At the DD-r2SCANH with spin-orbit coupling level, ordered BeGe0.5Si0.5N2 (space group #7) shows a computed electronic band gap of 6.95 eV.

At the r2SCAN meta-GGA level, Sn4Mg4Ba3 (space group #71) shows a computed electronic band gap of 0.00 eV.

At the DD-RSH-CAM with spin-orbit coupling level, Ca3PbS4 (space group Pmmm) shows a computed electronic band gap of 2.40 eV.

According to HSE06 hybrid DFT, Li2SO4 (space group P21/c) has a computed electronic band gap of 7.90 eV.

According to HSE06 hybrid DFT, TaSr2N3 (space group #15) has a computed electronic band gap of 3.52 eV.

At the HSE06 hybrid DFT level, Cs3TaO8 (space group #121) shows a computed electronic band gap of 5.42 eV.

At the r2SCANh level, N-phase NbNaO3 shows a computed electronic band gap of 4.19 eV. Experiment gives NbNaO3 (Pbcm) an optical gap of 3.5 eV (at an unstated temperature, by electron energy-loss spectroscopy, on a polycrystal).

At the r2SCAN+D4 level, Ti3Se2S4 (space group #12) shows a computed electronic band gap of 0.00 eV.

According to r2SCAN meta-GGA, ordered Sn0.5Ge0.5O2 (space group #65) has a computed electronic band gap of 1.77 eV.

According to DD-r2SCANH with spin-orbit coupling, Ga2GeTe (space group #122) has a computed electronic band gap of 0.83 eV.

According to r2SCAN meta-GGA, SnNd2I2 (space group #166) (remark: 4f levels left out) has a computed electronic band gap of 0.19 eV.

At the HSE06 hybrid DFT level, SnTi2CaO6 (space group #31) shows a computed electronic band gap of 2.17 eV.

According to r2SCAN meta-GGA, In3ZnTi4 (space group #123) has a computed electronic band gap of 0.00 eV.

According to HSE06 hybrid DFT, stannite SnBeCu2S4 has a computed electronic band gap of 1.17 eV.

According to r2SCAN meta-GGA, NbCe6O12 (space group #148) has a computed electronic band gap of 0.00 eV.

At the DD-r2SCANH with spin-orbit coupling level, β-Mg3As2 (space group #164) shows a computed electronic band gap of 1.85 eV. In experiments on Mg3As2 (cubic, Ia-3), the band gap is 2.6 eV.

At the HSE06 hybrid DFT level, AgZnGaS3 (space group I-42d) shows a computed electronic band gap of 2.38 eV.

According to HSE06 hybrid DFT, Au4GeO4 (space group #86) has a computed electronic band gap of 1.30 eV.

According to r2SCAN+rVV10, Zn5Ni (space group #189) has a computed electronic band gap of 0.00 eV.

According to DD-r2SCANH with spin-orbit coupling, chalcopyrite MgGeAs2 has a computed electronic band gap of 1.61 eV.

At the r2SCAN meta-GGA level, Ga3IrY3 (space group #12) shows a computed electronic band gap of 0.00 eV.

At the DD-r2SCANH with spin-orbit coupling level, LaBiO3 (space group R3c) shows a computed electronic band gap of 4.52 eV.

At the HSE06 hybrid DFT level, Na2ZnSnO4 (space group P2/m) shows a computed electronic band gap of 3.44 eV.

According to HSE06 hybrid DFT, BiGeTe3 (space group P-31m) has a computed electronic band gap of 0.75 eV.

At the HSE06 hybrid DFT level, HgAg2GeSeS3 (space group #8) shows a computed electronic band gap of 1.04 eV.

At the r2SCAN+rVV10 level, Bi2Mn2Ra2O (space group #194) shows a computed electronic band gap of 0.98 eV.

According to DD-RSH-CAM with spin-orbit coupling, wurtzite-stannite HgCu2GeS4 (space group #31) has a computed electronic band gap of 1.58 eV. As measured, HgCu2GeS4 (Pmn21) has a band gap of 1.6 eV (high-temperature orthorhombic).

According to HSE06 hybrid DFT, MoSmO4F (space group #14) (remark: 4f levels left out) has a computed electronic band gap of 5.33 eV.

At the DD-r2SCANH level, c-BP shows a computed electronic band gap of 1.99 eV. Measurements on it find a band gap of 2.1 eV (indirect).

According to HSE06 hybrid DFT, Mo3As2O12 (space group P21/c) has a computed electronic band gap of 4.29 eV.

At the r2SCAN+U level, Ti2MnS6 (space group #164) shows a computed electronic band gap of 0.46 eV.

At the DD-r2SCANH with spin-orbit coupling level, SnHfS3 (space group #62) shows a computed electronic band gap of 1.57 eV.